DFT results

According to r²SCAN, Sc₄Tl₂O (I4/mmm) has a volume of 20.3 Å3/atom.

At the r²SCAN level, Ti₃O (P312) shows a volume of 13.5 Å3/atom. As measured, Ti3O (P-31c) has a volume of 13.72 Å³/atom (diffraction).

At the r²SCAN level, Ca₂Sn₃O₈ (R3̄m) shows a volume of 13.9 Å3/atom.

According to r²SCAN, LiSr₄ (I4/mmm) has a volume of 49.6 Å3/atom.

According to r²SCAN, TaFeSi (Pnma) has a volume of 13.6 Å3/atom.

At the r2SCAN+rVV10 level, RaGeS3 (P21/c) shows a volume of 27.6 Å3/atom.

At the r²SCAN level, BaSi4O9 (P-6c2) shows a volume of 12.3 Å3/atom.

According to r²SCAN, Y3ZrN4 (Cmmm) has a volume of 13.8 Å3/atom.

At the r²SCAN level, Li₃Tl (Fm3̄m) shows a volume of 18.3 Å3/atom. Experimentally, Li3Tl (Fm-3m) has a volume of 18.55 Å³/atom (diffraction).

According to r²SCAN, Fe₇Al (I4/mmm) has a volume of 11.9 Å3/atom.

According to r²SCAN, Ti₈C₅ (R3̄m) has a volume of 12.4 Å3/atom.

At the r²SCAN level, Ta2Ga (P42/mnm) shows a volume of 16.7 Å3/atom.